We ran MACE-MPA-0 (machine-learned potential) on InCu2ScO4 [P-3m1, trigonal] (biaxially strained by -1% in the (0001) plane) and found that its frequency of the lowest Γ-point optical mode (negative values denote imaginary frequencies) is 40.09 cm-1.
When AgNiV2Sc2 [P4/mmm, tetragonal] is calculated with PBE, the mean density of states in a window of roughly ±0.2 eV centred on EF is 1.033 states/eV per atom.
When a 2D form of Sn5ZnO6 is calculated with PBE+D3(BJ)+U (remark: doubtful), the conduction band minimum below the vacuum level is 2.48 eV.
When Ag6Au5Sb3 [P3m1, trigonal] is calculated with PBE+D3(BJ) (remark: doubtful: it includes the strain energy of another functional's geometry), the ΔEf is 0.12 eV/atom.
We ran PBE on Ti2SrBaO6 [Amm2, orthorhombic] ([001] axis strained uniaxially by +1.5%) and found that its average volume per atom is 13.0 Å³/atom.
We ran HSE06@PBE on AlGa2As3 [P3m1, trigonal] (lattice parameters set to Ga2AlP3 values) and found that its calculated minimum vertical band gap is 2.278 eV.
When Al2TiLa3O9 [Cmmm, orthorhombic] is calculated with SevenNet-0 (machine-learned potential), the G_VRH is 75.30 GPa, the Hill Young's modulus EH is 197.6 GPa, the VRH Poisson's ratio is 0.312, the longitudinal sound speed in the polycrystalline material is 6.591 km s⁻¹, the speed of sound (shear waves, polycrystal) is 3.443 km s⁻¹ and the θD from the mean sound velocity is 507.4 K.
When NiFeP2I2 [Pm, monoclinic] (at 6 gigapascals) is calculated with LDA, the mean density of states in a window of roughly ±0.2 eV centred on EF is 0.535 states/eV per atom.
We ran PBE+D3(BJ) on GaIn3Se3S [P3m1, trigonal] (ε_biax = +3% in the (0001) plane, all other strains zero) (remark: without LO-TO splitting) and found that its highest Γ-point phonon frequency is 255 cm-1.
We ran r²SCAN on MgCu2-type V2Zr (biaxially strained by -2.4% in the (001) plane) and found that its volumetric mass density is 6.521 g/cm³, its mean nearest-neighbour distance is 2.682 Å, its minimum first-shell coordination distance d_min of Zr is 2.987 Å, its longest Zr bond length in the first coordination shell is 3.176 Å and its perpendicular strain ε⊥ along the (001) normal is 4.803 %. Experiment gives unstrained V2Zr (Fd-3m) a density of 6.4 g/cm³.
We ran r²SCAN on Al2ScYO6 [P21/c, monoclinic] and found that its CBM effective mass is 0.58 m_0.
We ran MACE-MPA-0 (machine-learned potential) on Ba2SrTi3O9 [Amm2] (remark: without LO-TO splitting) and found that its highest Γ-point phonon frequency is 791 cm-1.
We ran PBEsol on rock-salt NaCl [Fm-3m] and found that its average volume per atom is 21.9 Å³/atom. Experimentally, it has a volume of 21.99 Å³/atom (293 K, diffraction).
We ran PBE0@PBE on GaN [Fmm2, orthorhombic] and found that its calculated energy gap is 2.59 eV. When GaN (hexagonal, P63mc) is measured, the band gap is 3.4 eV.
When Ga6CrLaNd [F-43m, cubic] is calculated with r²SCAN, the total magnetic moment per atom is 0.63 μ_B/atom.
We ran HSE06@PBE on Ga2InN3 [P3m1, trigonal] and found that its calculated energy gap is 1.57 eV.